Simulation summary

In experiments on unstrained Si (4-layer polytype, P63/mmc), the highest zone-centre phonon is 516 cm⁻¹ (powder, Raman at room temperature). r2SCAN meta-GGA gives lonsdaleite Si ((0001) in-plane biaxial strain of +0.75%) (remark: without LO-TO splitting) a top zone-centre optical mode of 510 cm^-1.
DFT (PBEsol) predicts that Sc8S5O7 (space group C2) (remark: without LO-TO splitting) has a top zone-centre optical mode of 596 cm^-1.
DFT (PBEsol) predicts that Ni2Cu3 (space group C2/m) (remark: without LO-TO splitting) has a top zone-centre optical mode of 263 cm^-1.
HSE06 hybrid DFT predicts that B5PAs2Sb2 (space group Imm2) (remark: without LO-TO splitting) has a top zone-centre optical mode of 734 cm^-1.
PET-OMat-S (machine-learned potential) predicts that In4Ga2As3Sb3 (space group P3m1) (+1% uniaxial strain along [1-100]) (remark: without LO-TO splitting) has a top zone-centre optical mode of 226 cm^-1.
EAM (force field) predicts that Cu5Ag (space group P-6m2) (remark: without LO-TO splitting) has a top zone-centre optical mode of 245 cm^-1.
DFT (PBEsol) predicts that ordered MgS0.25Se0.75 (space group Pm-3m) (uniaxial strain ε = +1.6% along [110]) (remark: without LO-TO splitting) has a top zone-centre optical mode of 248 cm^-1.
HSE06 hybrid DFT gives Ru3HgSiGe (space group I4/mmm) (remark: without LO-TO splitting) a top zone-centre optical mode of 353 cm^-1.
HISS gives Ba4Zr3O10 (space group I4/mmm) (remark: without LO-TO splitting) a top zone-centre optical mode of 724 cm^-1.
DFT (PBEsol) gives GaAl2P2Sb (space group I-4m2) (at a pressure of 3 GPa) (remark: without LO-TO splitting) a top zone-centre optical mode of 431 cm^-1.
DFT (PBEsol) predicts that LaReSi2 (space group Cmcm) (remark: without LO-TO splitting) has a top zone-centre optical mode of 404 cm^-1.
PET-OMat-S (machine-learned potential) predicts that L10 AuCu (space group P4/mmm) (-0.8% uniaxial strain along [001]) (remark: without LO-TO splitting) has a top zone-centre optical mode of 188 cm^-1.